At the SG4 level, Ga₃Al₂P₃Sb₂ (space group Cm) shows an atomic volume of 23.3 Å³ per atom.

At the DFT (PBEsol) level, ZrSnTe₄ (space group Imma) shows an atomic volume of 31.1 Å³ per atom.

According to DFT (PBEsol), Zn₄Ag₃ (space group I4/mmm) (remark: doubtful: it relaxed to a cell whose proportions differ from the given one's by over 8%) has an atomic volume of 15.0 Å³ per atom.

Experiment gives SiO2 (P3221) a volume of 12.58 Å³/atom (298 K, diffraction). According to PBEsol+D3(BJ), β-cristobalite SiO₂ (space group I4̄2d) has an atomic volume of 14.4 Å³ per atom.

At the PET-OMAD-S (machine-learned potential) level, Sc₆IrAg₅ (space group Cmmm) shows an atomic volume of 18.7 Å³ per atom.

At the hybrid DFT (HSE06) level, Hf₃PdNiCuAl₃ (space group P6̄) shows an atomic volume of 16.4 Å³ per atom.

According to DFT (r2SCAN), Y₄Zn₃Sn (space group R3̄m) has an atomic volume of 23.7 Å³ per atom.

According to DFT (PBEsol), YIrBi (space group P6̄2m) has an atomic volume of 21.9 Å³ per atom.

According to MACE-MPA-0 (machine-learned potential), Np4As3P (space group Im-3m) has an atomic volume of 20.9 Å³ per atom.

At the SevenNet-l3i5 (machine-learned potential) level, Cd₆ZnHgS₆Te₂ (space group P1) shows an atomic volume of 27.9 Å³ per atom.

According to DFT (r2SCAN), Mg₃CdCu₆Si₂ (space group P3m1) has an atomic volume of 14.1 Å³ per atom.

According to DFT (r2SCAN), KMgSbBr₅Cl (space group P1) has an atomic volume of 33.9 Å³ per atom.

According to r²SCAN+SOC, ZrAuGa (space group P6̄m2) has an atomic volume of 18.4 Å³ per atom.

According to PET-OMat-S (machine-learned potential), RhPdO₂ (space group R3̄m) has an atomic volume of 12.3 Å³ per atom.

According to PET-OMAD-S (machine-learned potential), Rh₄Ag₅ (space group I4/mmm) has an atomic volume of 15.1 Å³ per atom.

At the DFT (r2SCAN) level, Pd2Cu2Sn (space group C2/m) shows an atomic volume of 14.8 Å³ per atom.

According to DFT (PBEsol), ZnVO₃ (space group P1̄) has an atomic volume of 13.7 Å³ per atom.

At the DFT (r2SCAN) level, CaYIrZn (space group C2) shows an atomic volume of 22.9 Å³ per atom.

When FeNi3 (Pm-3m) is measured, the volume is 11.14 Å³/atom (diffraction). At the EAM (force field) level, awaruite (FeNi₃) shows an atomic volume of 10.4 Å³ per atom.

At the SevenNet-0+D3(BJ) (machine-learned potential) level, CsKLiAlH₆ (space group F4̄3m) shows an atomic volume of 12.6 Å³ per atom.

At the DFT (PBEsol) level, Mg2CdO3 (space group C2/c) shows an atomic volume of 10.7 Å³ per atom.

At the DFT (r2SCAN) level, CrIrNi (space group P2₁/m) shows an atomic volume of 12.0 Å³ per atom.

At the rev-vdW-DF2 level, BiSbTe₃ (space group R3m) shows an atomic volume of 33.7 Å³ per atom.

At the r²SCAN+D3(BJ)-ATM level, TiSiO₄ (space group P4̄2₁m) shows an atomic volume of 9.0 Å³ per atom.